{"formula": "PdZrF6 (palladium zirconium fluoride)", "sg": "#148", "xc": "DFT-r2SCAN", "elastic shear modulus [GPa]": 16, "Young's modulus E [GPa]": 33}
{"formula": "calcium carbodiimide (CaCN2)", "sg": "#166", "xc": "DFT-r2SCAN", "elastic shear modulus [GPa]": 19, "Young's modulus E [GPa]": 53}
{"formula": "Ba7Tl3O2", "sg": "Cmmm", "xc": "r2SCAN+rVV10", "elastic shear modulus [GPa]": 19, "Young's modulus E [GPa]": 48}
{"formula": "ScGaN2", "sg": "Pna21", "xc": "DFT-r2SCAN", "elastic shear modulus [GPa]": 60, "Young's modulus E [GPa]": 160}
{"formula": "ScIn(BO3)2", "sg": "R-3", "xc": "DFT-r2SCAN", "elastic shear modulus [GPa]": 82, "Young's modulus E [GPa]": 214}
{"formula": "KAuSe (potassium gold selenide)", "sg": "#63", "xc": "DFT-r2SCAN", "elastic shear modulus [GPa]": 7, "Young's modulus E [GPa]": 19}
{"formula": "Mn5Fe intermetallic", "sg": "#65", "xc": "DFT-r2SCAN", "elastic shear modulus [GPa]": 57, "Young's modulus E [GPa]": 139}
{"formula": "DyAl2Ge2 (dysprosium aluminum germanide)", "sg": "#164", "xc": "DFT-r2SCAN", "elastic shear modulus [GPa]": 40, "Young's modulus E [GPa]": 104}
{"formula": "perovskite BaZrS3", "sg": "Pnma", "measured": "Young's modulus = 84.2 GPa (single crystal, nanoindentation)", "xc": "r2SCAN+rVV10", "elastic shear modulus [GPa]": 36, "Young's modulus E [GPa]": 95}
{"formula": "ilmenite-type lithium metaniobate", "measured": "LiNbO3 (R3c): shear modulus = 68 GPa, Young's modulus = 170 GPa", "xc": "DFT-r2SCAN", "elastic shear modulus [GPa]": 41, "Young's modulus E [GPa]": 106}
{"formula": "Ruddlesden–Popper Sr4Ti3O10", "xc": "r2SCAN+U+rVV10", "elastic shear modulus [GPa]": 102, "Young's modulus E [GPa]": 253}
{"formula": "Ti2GeH", "sg": "#194", "xc": "DFT-r2SCAN", "elastic shear modulus [GPa]": 50, "Young's modulus E [GPa]": 135}
{"formula": "TiVC (titanium vanadium carbide)", "sg": "#122", "xc": "DFT-r2SCAN", "elastic shear modulus [GPa]": 113, "Young's modulus E [GPa]": 288}
{"formula": "NdScBr3 (neodymium scandium bromide)", "sg": "#12", "xc": "r2SCAN+rVV10", "elastic shear modulus [GPa]": 12, "Young's modulus E [GPa]": 31}
{"formula": "Zr2TiRh3 intermetallic", "sg": "#71", "xc": "DFT-r2SCAN", "elastic shear modulus [GPa]": 64, "Young's modulus E [GPa]": 171}
{"formula": "K2NiF4-type Sr2MnO4", "xc": "r2SCAN+U", "elastic shear modulus [GPa]": 85, "Young's modulus E [GPa]": 212}